Calculated properties

HSE06 predicts that a (100) slab of La₄RuIr [Cmmm] (4.7 Å thick) (remark: doubtful: it includes the strain energy of another functional's geometry) has a surface formation energy of 0.8 J/m2.
DD-RSH-CAM predicts that GaS [C2/m] has a computed bandgap energy of 2.7 eV. Experimentally, GaS (beta polytype, hexagonal, P63/mmc) has a band gap of 2.59 eV (77 K).
N12 predicts that La₂Rh₃Ge [R-3m] has a N(E) within ~0.4 eV of EF of 0.547 states/eV per atom.
PBEsol+DMFT predicts that the (110) surface of Cu3GeO4 [Pmn21] (8.3 Å film) has a largest paramagnetic-state d-shell local moment at long times of 0.014 μB, a largest equal-time local magnetic moment of any d shell of 0.301 μB and a quasiparticle mass enhancement of 1.000.
SCAN+rVV10 predicts that HfZr₂Ag [P4/mmm] (remark: doubtful: it includes the strain energy of another functional's geometry) has a heat of formation of -0.1 eV/atom.
PBEsol gives a (10-10) slab of LaPd₂Ga [R-3m] (7.6 Å thick) an electron work function of 3.4 eV.
PBEsol gives the point defect Ru_Rh in Rh₂Cu₂Zn₃ [R-3m] (x_Ru = 12.5%) a N(E) within ~0.4 eV of EF of 0.550 states/eV per atom.
MACE-MPA-0 (machine-learned potential) gives BaSbAsP [C2] a volume per atom of 30 Å³/atom.
PBEsol gives Mn substituting for Pt in NiAs-type PtSn [P63/mmc] (12.5% Mn) a N(E) within ~0.4 eV of EF of 0.433 states/eV per atom, a spin polarisation near the Fermi level of -9.43 %, a total magnetization of the cell of 2.767 μB and a highest spin moment of any atom of 2.950 μB.
PBEsol gives a neutral Mg-on-La antisite in MgLa2Sn9 [P4/mmm] (24-atom cell) a N(E) within ~0.4 eV of EF of 0.502 states/eV per atom.
PBEsol gives a neutral Hf-on-Ba antisite (site 1 of 2) in Ba4Hf3TiO12 [Amm2] (40-atom cell) (remark: doubtful: the moment doesn't fit the electron count, so bands are partly filled on this k-mesh) a total magnetization of the cell of 1.875 μB and a highest spin moment of any atom of 0.448 μB.
HSE06 predicts that a (001) slab of KScTi₂O₆ [C2/c] (5.9 Å thick) has an avg. NN distance rNN of 1.901 Å, a film thickness (nucleus to nucleus) of 4.521 Å and a separation of the closest pair of atoms of 1.748 Å.